Simulation summary

Ta4CoSi (P4/mcc), (101) surface, 5.8 Å film / HSE06 / calculated band gap 0.0 eV
NaAuBr$_2$ (R$\bar{3}$m) / LDA / calculated band gap 2.6 eV
CsTiTe$_2$(001) surface (C2/c), 5.9 Å slab / HSE06 / calculated band gap 1.8 eV
HfZr$_2$Cu(110) surface (P4/mmm), 4.4 Å slab / PBEsol / calculated band gap 0.0 eV
SrZnF$_4$(001) surface (I4$_1$/a), 11.6 Å slab / PBEsol / calculated band gap 5.0 eV
BaCoSi$_2$, (100) slab, approximately 10 Å thick, indexed in the ordered unit cell, with La on the outermost Ba sites / SOGGA / calculated band gap 0.0 eV
Sc$_2$Pd$_2$Ge$_3$ (Cmcm) / HSEsol / calculated band gap 0.0 eV
Hf6CuTe2 (P-62m) / r2SCAN+D3(BJ)-ATM / calculated band gap 0.0 eV
TiAuZn$_2$ (F$\bar{4}$3m) / HSE06 / calculated band gap 0.0 eV
Ce2Ru2Al (Cmce), (110) surface, 10.1 Å film / HSEsol / calculated band gap 0.0 eV
LaI3 (Cmcm), sheet, 2 layers / HISS / calculated band gap 3.2 eV; vs experiment: bulk LaI3 (Cmcm): band gap = 3.3 eV
ZrW4Mo5 (P4/mmm) / HSE06 / calculated band gap 0.0 eV
V$_2$Pd$_5$ (C2/c) / HISS / calculated band gap 0.0 eV
Nb$_2$MnSi$_2$(100) surface (P4/mbm), 12.6 Å slab / HISS (remark: not the ground state) / calculated band gap 0.0 eV
CsCl-type DyCd / PBEsol+SOC / calculated band gap 0.0 eV
AuCu2In4 (C2/m) / LDA / calculated band gap 0.0 eV